Computed values

La₂NBi (space group P4/nmm), (1 0 0) slab, 7.2 Å slab | DFT-r2SCAN | density of states within about 0.2 eV of the Fermi level 0.275 states/eV per atom
WGeAs (space group C2/m), (1 0 0) slab, 12.0 Å slab | DFT-r2SCAN | mean distance to the nearest neighbour 2.566 Å | distance between the film's outermost nuclei 10.10 Å | shortest distance between two atoms 2.496 Å
VCuO₃ (space group Cm), (0 1 0) slab, 11.0 Å slab | vdW-DF2 (remark: doubtful: it includes the strain energy of another functional's geometry) | surface energy 0.81 J/m2
Pd₂La₃Si₂N₃ (space group I4/mmm) | DFT-r2SCAN | lattice constant a 3.911 Å | lattice constant c 22.45 Å | density 7.040 g/cm³ | mean distance to the nearest neighbour 2.187 Å | shortest distance between two atoms 1.735 Å
SrAuP (space group I-4m2), (100) surface, 6.4 Å film | DFT-r2SCAN | mean distance to the nearest neighbour 2.599 Å | distance between the film's outermost nuclei 4.600 Å | shortest distance between two atoms 2.179 Å
ZnRh₂Mg₂ (space group P4/mbm), (1 0 0) slab, 12.9 Å slab | DFT-r2SCAN (remark: doubtful) | density of states within about 0.2 eV of the Fermi level 0.353 states/eV per atom
CuPtMg₄ (space group I422), (1 0 0) slab, 6.4 Å slab | DFT-r2SCAN | mean distance to the nearest neighbour 2.625 Å | distance between the film's outermost nuclei 5.166 Å | shortest distance between two atoms 2.603 Å
Ti5Se4 (space group I4/m), (110) surface, 13.6 Å film | DFT-r2SCAN | mean distance to the nearest neighbour 2.583 Å | distance between the film's outermost nuclei 11.34 Å | shortest distance between two atoms 2.559 Å
ZnAg₂CaF₈ (space group C2/m) | HSE03 | computed band gap 0.00 eV
ordered In₀.₂Al₀.₈P (space group I4̄), (1 0 0) slab, 8.8 Å slab | AM05 (remark: doubtful: it includes the strain energy of another functional's geometry) | surface energy 1.54 J/m2
GaAg₅Ba₆ (space group C2/m), substitutional Zn on the Ag site (ZnAg) (site 3 of 3), 1 out of 10 | r2SCAN+SOC | density of states within about 0.4 eV of the Fermi level 0.763 states/eV per atom
Ni₂Nb (space group Cmcm), (0 0 1) slab, 11.0 Å slab | DFT (LDA) (remark: doubtful: it includes the strain energy of another functional's geometry) | surface energy 2.53 J/m2
A-type yttria, manganese-for-yttrium substitution, site fraction 1/12 | DFT-r2SCAN | computed widest gap near the Fermi level 1.952 eV | computed gap between filled and empty levels 0.775 eV; vs expt.: undoped Y2O3 (Ia-3): band gap 5.7 eV
Ti3V3Pb2O (space group P1) | DFT-r2SCAN | density 8.642 g/cm³ | mean distance to the nearest neighbour 2.231 Å | lattice constant a 4.630 Å | lattice constant b 5.771 Å | lattice constant c 5.809 Å | mean distance from Ti to its nearest neighbour 2.095 Å
NiAs-type SnPt (space group P6₃/mmc) | DFT-r2SCAN | density of states within about 0.4 eV of the Fermi level 0.351 states/eV per atom
ordered InSb₀.₇₅P₀.₂₅ (space group P4̄3m) | DFT-r2SCAN | transverse speed of sound in a polycrystal 2.096 km/s | elastic Debye temperature 217.7 K
CoUGe (space group Pnma), (0 1 0) slab, 6.5 Å slab | DFT-r2SCAN | density of states within about 0.2 eV of the Fermi level 0.912 states/eV per atom | spin polarisation near the Fermi level 40.88 % | largest spin moment on one atom 2.130 μB
AlGa₂CuSr (space group I4̄m2), (1 0 0) slab, 4.2 Å slab | DFT-HSE06 | computed band gap 0.00 eV
LaPtGa3 (space group I4mm) | HISS | density of states within about 0.2 eV of the Fermi level 0.347 states/eV per atom
RuNi4Al5 (space group P4/mmm) | DFT-PBEsol | density of states within about 0.2 eV of the Fermi level 0.464 states/eV per atom | shear modulus (Hill average) 87.71 GPa | Young's modulus (Hill average) 226.3 GPa | elastic constant C11 245.3 GPa | elastic constant C12 143.4 GPa | elastic constant C13 146.2 GPa
SnIn₂Cd₂Sr₈Si₃ (space group Fmm2) | DFT-r2SCAN | mean distance from Sn to its 2 nearest neighbours 2.909 Å
VPbO₃Cl (space group Pnma) | HISS+SOC | computed band gap 3.70 eV; vs expt.: band gap 2.25 eV (powder, diffuse reflectance)
Pd₆YCa (space group P4/mmm), neutral vacant Ca site (VCa), calculated in a cell of 32 atoms | DFT-PBEsol | density of states within about 0.4 eV of the Fermi level 0.821 states/eV per atom
Nb₅Ta₆ (space group C2/m), (1 0 0) slab, 17.6 Å slab | HISS (remark: doubtful: it includes the strain energy of another functional's geometry) | surface energy 2.79 J/m2
Ni₂ZrSi₂ (space group I4/mmm) | optPBE-vdW | density of states within about 0.4 eV of the Fermi level 0.622 states/eV per atom
Mo₄Hf₂CN₅ (space group C2) | HISS | density of states within about 0.4 eV of the Fermi level 0.286 states/eV per atom
1T-PtS2 (space group P-3m1) | rVV10 | computed widest gap near the Fermi level 0.300 eV | computed gap between filled and empty levels 0.300 eV; vs expt.: band gap 0.95 eV
TaZr₃S₈ (space group R3̄m) | rVV10 | density of states within about 0.4 eV of the Fermi level 0.325 states/eV per atom
PdSiS₂Se (space group C2/m), substitutional P on the Se site (PSe), 1 out of 6 | rVV10 | net spin moment of the cell 1 μB | largest spin moment on one atom 0.275 μB
ZrCo₂Ge₂ (space group I4/mmm), (1 0 0) slab, 3.8 Å slab | r2SCAN+rVV10 | density of states within about 0.2 eV of the Fermi level 0.782 states/eV per atom
Hg₂K₂SO₃Cl₄ (space group P2₁/m), neutral vacant O site (VO) (2-fold site), 24-atom supercell, referenced to the pure elements | MACE-MPA-0 (machine-learned potential) | formation energy 2.37 eV
Nb₃Ta₅C₂N₂ (space group P3m1), substitutional Hf on the Nb site (HfNb) (site 1 of 3), 1 out of 12 | r2SCAN+rVV10 | substitution energy -0.35 eV